Calculated properties

We ran DFT-r2SCAN on antimony on the germanium site (site 3 of 5) in ordered Si$_{0.5}$Ge$_{2.5}$N$_{4}$ (space group Pm, no. 6) (sublattice concentration 1/10) and found that its theoretical width of the largest electronic gap close to E$_{F}$ is 1.870 eV and its theoretical E$_{LUMO}$ − E$_{HOMO}$ is 0.000 eV. When V$_{2}$NbBC$_{2}$ (space group P3m1, no. 156) is calculated with RPBE, the cell volume per atom is 10 Å3/atom. When beta-pyrochlore CsW$_{2}$O$_{6}$ is calculated with DFT (LDA), the cell volume per atom is 15 Å3/atom. We ran PW91 on a (001)-oriented surface of NaCl-type SnSe (film 8.9 angstroms in thickness) (remark: doubtful: it includes the strain energy of another functional's geometry) and found that its specific surface energy is 0.2 J/m^2. We ran DFT-PBE on KSbS$_{2}$ (space group C2/c, no. 15) and found that its lattice parameter a is 8.870 Å, its unit cell dimension b is 9.474 Å and its lattice parameter c is 6.977 Å. In the lab, it shows a = 8.75, b = 8.98, c = 6.84 Å (on the paper's own axes). When molybdenum on the arsenic site in NbAsO$_{5}$ (space group P4/nmm, no. 129) (sublattice concentration 1/4) is calculated with DFT (LDA) (remark: doubtful: it includes the strain energy of another functional's geometry), the substitution energy E$_{sub}$ is -2.1 eV. We ran DFT-PBE on copper on the magnesium site in MgSnSSe (space group R3m, no. 160) (sublattice concentration 1/7) and found that its theoretical width of the largest electronic gap close to E$_{F}$ is 0.416 eV and its theoretical E$_{LUMO}$ − E$_{HOMO}$ is 0.000 eV. When a neutral Ge-on-Zr antisite in ZrGeTe4 (space group Cmc21) (36-atom cell) is calculated with DFT-PBEsol, the theoretical E$_{LUMO}$ − E$_{HOMO}$ is 0.000 eV. When a (010)-oriented surface of HfZr$_{2}$N$_{3}$ (hafnium zirconium nitride) (space group C2/m, no. 12) (film 9.6 angstroms in thickness) is calculated with DFT-r2SCAN (remark: doubtful: it includes the strain energy of another functional's geometry), the specific surface energy is 2.9 J/m^2. We ran DFT-PBEsol on a (11$\bar{2}$0)-oriented surface of HfMoFe$_{2}$Sb$_{2}$ (hafnium molybdenum iron antimonide) (space group R3m, no. 160) (film 4.2 angstroms in thickness) (remark: doubtful) and found that its mean nearest-neighbour (NN) spacing is 2.374 Å, its geometric slab thickness excluding atomic radii is 2.594 Å and its minimum interatomic distance is 2.197 Å. We ran DFT (LDA) on an atomically thin sheet of ZrSn$_{2}$S$_{6}$ (zirconium tin sulfide) (space group C2/m, no. 12) (2-layer stack) and found that its effective mass of electrons is 0.58 m_e. We ran DFT-PBEsol on Ti$_{5}$NiBPbSi (space group Pm, no. 6) and found that its volumetric mass density is 6.780 g/cm^3, its mean nearest-neighbour (NN) spacing is 2.422 Å, its lattice parameter a is 6.690 Å, its unit cell dimension b is 3.389 Å, its lattice parameter c is 6.703 Å and its ∠(a, c) of the conventional cell is 118.7 °. When a neutral selenium-on-lead antisite defect in rocksalt PbSe (space group Fm$\bar{3}$m, no. 225) (supercell of 32 atoms, under lead-rich conditions) is calculated with DFT-PBEsol (remark: doubtful: it includes the strain energy of another functional's geometry), the ΔE$_{f}$ is 3.4 eV. When Bi substituting for Te (site 3 of 4) in WMoSe2Te2 (space group P3m1) (1 in 12) is calculated with rev-vdW-DF2, the lattice parameter a is 3.413 Å, the lattice parameter c is 27.23 Å, the average distance from the dopant site to its 3 nearest neighbors is 2.903 Å and the relative change in volume per atom is 0.060 %. We ran DFT-PBE on Sc substituting for Ti in ilmenite-type ZnTiO3 (space group R-3) (1 in 8) and found that its net magnetic moment of the simulation cell (spin only) is 0.906 Bohr magnetons and its maximum site-projected spin moment is 0.057 Bohr magnetons. We ran PET-OMat-S (machine-learned potential) on a (11$\bar{2}$0)-oriented surface of NbS (niobium sulfide) (space group P$\bar{6}$m2, no. 187) (film 9.8 angstroms in thickness) and found that its specific surface energy is 1.0 J/m^2.